Simulation summary

compound	symmetry	case	method	remark	net magnetic moment μ [μB per atom]	measured
FeZr$_{3}$O	Pm$\bar{3}$m	-	BLYP	not the ground state	0.5	-
full-Heusler Co$_{2}$MnSi	-	-	v2-sregTM	-	1.3	saturation moment per atom 1.242 μB (L2_1 Heusler, 5 K, SQUID magnetometry)
PbVO$_{2}$	R$\bar{3}$m	+2% strain applied along the [1$\bar{1}$00] axis	PBEsol	-	0.4	-
Sr2Cr3As2O2	I-4m2	at 4 GPa	LDA+U	-	0.3	-
MnFrBr$_{3}$	P6$_{3}$/mmc	-	DD-PBE0	not the ground state	1.0	-
Fe$_{2}$YS$_{3}$	P$\bar{3}$m1	-	r2SCAN	not the ground state	1.2	-
InNiPt$_{2}$	P4/mmm	-	MS1	-	0.2	-
Mn3PdAs	P-4m2	-	PBEsol	-	0.0	-
V$_{2}$S$_{5}$	C2/c	-	vdW-DF2	-	0.6	-
Heusler MnCo$_{2}$Sb	Fm$\bar{3}$m	1.5 GPa	PBEsol	-	1.5	-
Ir$_{3}$Cr	R$\bar{3}$m	-	vdW-DF-cx	-	0.3	-
Ni$_{8}$Nb	I4/mmm	-	PBEsol+SOC	-	0.1	-
GaNiFeMn	F$\bar{4}$3m	10 GPa	r2SCAN	-	1.0	GaNiFeMn (F-43m) at ambient pressure: saturation moment per atom 0.8625 μB (5 K, SQUID magnetometry)
L12 CrPd3	Pm-3m	-1.5% uniaxial strain along [001], other dimensions held	MS0	-	0.0	-
Na2MnSnI6	R3	-	PBEsol+SOC	-	0.5	-
B2 TiCu	Pm-3m	on the lattice of TiRu	HSE06	-	0.6	-
CoGaK$_{2}$O$_{4}$	Pm	keeping the K$_{2}$AuCoO$_{4}$ lattice	r2SCAN+rVV10	-	0.0	-
VSe2	P63/mmc	on the lattice of VS2	PBEsol	-	0.2	-
NiCoLaP$_{2}$	I$\bar{4}$m2	-	HSE06	-	0.4	-
Sn$_{4}$Cr	Im$\bar{3}$m	-	HSE06	-	0.7	-
GaMn$_{2}$Ge	Fm$\bar{3}$m	-	PBEsol	-	0.7	-
K2MnCl4Br2	I4/mmm	-1.2% biaxial strain in the (001) plane	DD-r2SCANH	-	0.3	-
Co$_{6}$Ti$_{4}$ScLu	I4/mmm	-	MS-PBEl	-	0.4	-
TiV2MoO6	R3	+2.4% biaxial strain in the (11-20) plane, other dimensions held	r2SCAN+rVV10	doubtful	0.2	-